DFT results

rVV10 run on C2F6Hg2O6S2 (space group P-1), at 6 GPa (remark: doubtful: the cell isn't fully relaxed) finished: volume per atom = 12 Å³ per atom [experiment: C2F6Hg2O6S2 (P-1) at ambient pressure: volume 15.53 Å³/atom (diffraction)]
hybrid DFT (HSE06) run on Ba3ZnP2O (space group P4/mmm) finished: volume per atom = 31 Å³ per atom
PBEsol+DMFT run on VWZn (space group P3m1) finished: largest paramagnetic-state d-shell local moment at long times = 0.268 μB, instantaneous d-shell moment (maximum over sites) = 1.883 μB, quasiparticle mass enhancement factor m*/mb = 1.197
AM05 run on ordered Ta0.5Nb0.5C (space group P-3m1) (remark: doubtful: it includes the strain energy of another functional's geometry) finished: formation energy = -0.4 eV atom⁻¹
DFT (r2SCAN) run on Sn4Ge2STe5 (space group P3m1) finished: effective mass of electrons = 0.28 m_0
PET-OMat-S (machine-learned potential) run on Nb2Co3 (space group I4/mmm) finished: bulk modulus = 180 GPa
SevenNet-l3i5 (machine-learned potential) run on HfNi3 (space group Pmmn) finished: lowest zone-centre optic mode frequency (negative when imaginary) = 74.31 cm-1
SOGGA run on V3Al (space group P63/mmc) finished: formation energy = 0.0 eV atom⁻¹